Q: What does DFT-r2SCAN give for CsCl-type PdBe?
A: The net magnetization is 0.00 μB per atom.

Q: What does DD-RSH-CAM with spin-orbit coupling give for Lu3AlO6 [R-3]?
A: The calculated energy gap is 7.55 eV.

In experiments on BiNbO4 (P-1), the highest zone-centre phonon is 900 cm⁻¹ (powder, Raman scattering at room temperature).
Q: What does DFT-r2SCAN give for triclinic bismuth orthoniobate (remark: without LO-TO splitting)?
A: The maximum zone-center phonon frequency (no LO-TO splitting) is 885 1/cm.

Q: What does r2SCAN+rVV10 give for niobium trisulphide-HP?
A: The transport spin polarization (negative if minority spins dominate) is 0.00 %, the root-mean-square Fermi speed ⟨v_F²⟩^(1/2) is 4.84 10⁵ m/s, the min. plasma freq. over all directions is 0.18 eV, the ρ0λ is 64.3 10⁻¹⁶ Ω m², the (ρλ)_min (best transport axis) is 22.1 10⁻¹⁶ Ω m² and the plasma frequency for light polarized along a is 0.55 eV.

Task: estimate the TASK result for Ag2Ta4O11 [R-3c, No. 167].
Answer: calculated TASK lowest direct band gap minus fundamental band gap 0.03 eV

Task: estimate the r2SCANh result for CuAlGeSe4 [I-4, No. 82].
Answer: high-frequency dielectric constant 7.30, lowest optical phonon frequency ω_opt(Γ) 76 1/cm and maximum zone-center phonon frequency with LO-TO splitting 382 1/cm

Q: What does phonons alone in r2SCAN, at 300 K give for CaCo2Si2 [I4/mmm, No. 139]?
A: The electron λ_mfp (300 K, r2SCAN, any SOC correction applied) is 14.7 nm and the intrinsic (phonon-limited) resistivity ρe-ph at room temperature (r²SCAN plus SOC correction, if any) is 11.52 micro-ohm cm.

In experiments on La2S3 (phase not stated), the thermal conductivity is 2.3 W/(m K) (293 K).
Q: What does Boltzmann equation in the hybrid HSE06 give for dilanthanum trisulfide [Pnma, No. 62]?
A: The κC/(κP + κC) at room temperature (phonon BTE, HSE06) is 8.47 %, the κL anisotropy (max/min) at room temperature from the HSE06 phonon BTE is 1.98, the smallest principal value of the HSE06 BTE lattice thermal conductivity tensor at room temperature is 1.71 W m-1 K-1, the mode-averaged phonon linewidth normalized by frequency at room temperature with the HSE06 hybrid functional is 2.1 % and the HSE06 lattice thermal conductivity κ_lat at room temperature, averaged over x, y and z is 2.43 W m-1 K-1.

Q: What does DFT-r2SCAN give for rock-salt zirconium(IV) carbide [Fm-3m, No. 225]?
A: The electron–phonon coupling constant times mean square phonon energy in r2SCAN is 470 meV² and the r2SCAN logarithmically averaged phonon energy ħω_log is 41.0 meV.

Q: What does DFT-PBEsol give for La3Ga5HfO14 [P321, No. 150] (temperature: 300)?
A: The κL along the c axis at room temperature from the phonon BTE with PBEsol is 1.46 W m-1 K-1.

Q: What does DFT-r2SCAN give for La4P3Br [Cmmm, No. 65]?
A: The G is 40 GPa and the Young's modulus E is 101 GPa.

Q: What does r2SCAN+rVV10 give for NaCoAs [P4/nmm, No. 129] (remark: the magnetic order is undecided)?
A: The net magnetization is 0.00 μB per atom.

Task: estimate the r2SCAN+rVV10 result for Zn3MnSe4 [P-43m, No. 215].
Answer: volume 23.1 Å3/atom

Q: What does DFT-HSE06 give for Pb2OF2 [P42/nmc, No. 137]?
A: The calculated minimum vertical gap between the valence and conduction bands is 4.09 eV and the calculated band gap with SOC is 3.71 eV.

Task: estimate the phonons at Γ and the response to a field (r2SCAN+rVV10) result for NaCuSe2 [Pnnm, No. 58].
Answer: low-frequency dielectric constant used as input to AMSET 13.8 and effective polar optical phonon energy 25 meV

Q: What does phonons at Γ and the response to a field (r2SCAN) give for ZrSnO4 [P2/c] (temperature: 900, bands: hse06, carriers: electrons, doping: 19)?
A: The low-frequency dielectric constant used as input to AMSET is 18.2 and the effective polar optical phonon energy is 75 meV.

Q: What does DFT-r2SCAN give for the (110) surface of β-MgPd3 [Pm-3m]?
A: The surface energy is 1.57 J m-2.

Q: What does DFT-r2SCAN give for Ta2Ru5SiB2 [P4/mbm, No. 127]?
A: The bulk modulus B0 is 308 GPa.

Q: What does r2SCAN+rVV10 give for lanthanum oxytelluride [I4/mmm, No. 139]?
A: The ρ is 6.57 g/cm3, the decomposition energy (negative if stable) is -220 meV/atom and the cohesive energy is 6.67 eV/atom.

Q: What does DFT-r2SCAN give for the (0001) facet of CsAs3O8 [P-3, No. 147]?
A: The ionization energy is 5.74 eV.

Q: What does r2SCAN+rVV10 give for La12Co5Ru [C2/m, No. 12]?
A: The ρ is 6.34 g/cm3, the decomposition energy (negative if stable) is 127 meV/atom, the cohesive energy is 4.52 eV/atom and the Fermi-level density of states is 1.02 per eV per atom.

Q: What does DFT-r2SCAN give for Th4B2C5 [C2/m]?
A: The volume is 15.7 Å3/atom.

In experiments on SnO2 (P42/mnm), the thermal conductivity is 30.3 W/(m K) (ceramic, 311 K, 98% SnO2, bulk density 6.62 g/cm3).
Task: estimate the Boltzmann equation in r2SCAN result for columbite-type tin(IV) oxide.
Answer: fractional contribution of intermode tunnelling to κph at room temperature from the phonon Boltzmann equation in r2SCAN 0.95 %, κL,max/κL,min at room temperature (r2SCAN, BTE) 1.26, minimum principal component of κph(300 K) from the BTE at the r²SCAN level 24.56 W m-1 K-1, average phonon linewidth-to-frequency ratio at room temperature from the Boltzmann transport equation with r2SCAN 0.70 % and r²SCAN-calculated mean κph at room temperature 27.5 W m-1 K-1

Task: estimate the DFT-r2SCAN result for Bi3ScS6 [P21/m, No. 11].
Answer: G 18 GPa and Young's modulus E 47 GPa

Q: What does the bands' velocities (r2SCAN, with PBEsol's spin-orbit correction) give for TaW7 [P4/mmm, No. 123]?
A: The plasma frequency (r2SCAN, with any SOC correction) is 5.82 eV.

Task: estimate the r2SCAN+rVV10 result for RbZnSn3 [Cmcm, No. 63].
Answer: ρ 5.89 g/cm3, decomposition energy (negative if stable) 33 meV/atom, cohesive energy 2.72 eV/atom and Fermi-level density of states 0.26 per eV per atom

Task: estimate the DFT-r2SCAN result for the (411) facet of Ag8Cd [I4/mmm, No. 139].
Answer: surface energy 0.98 J m-2

Q: What does DFT-r2SCAN give for CuZn7 [Fm-3m, No. 225]?
A: The ρ is 7.93 g/cm3, the decomposition energy (negative if stable) is 55 meV/atom, the cohesive energy is 1.77 eV/atom and the Fermi-level density of states is 0.30 per eV per atom.

Task: estimate the r2SCAN, with independent particles result for LiPd6In8 [Pm-3m].
Answer: imaginary part of the film's refractive index at 365 nm 2.21 and film n at 365 nm 1.61

Task: estimate the DFT-r2SCAN result for Sc3Bi2Se [Immm, No. 71].
Answer: formation energy -1.13 eV/atom

Q: What does DFT-r2SCAN give for ordered Sc2Mg0.5Zn2.5 [P4/mmm, No. 123]?
A: The net magnetization is 0.00 μB per atom.

Task: estimate the phonons at Γ and the response to a field (r2SCAN+rVV10) result for calcium diiodide [P-3m1, No. 164].
Answer: low-frequency dielectric constant used as input to AMSET 5.6 and effective polar optical phonon energy 27 meV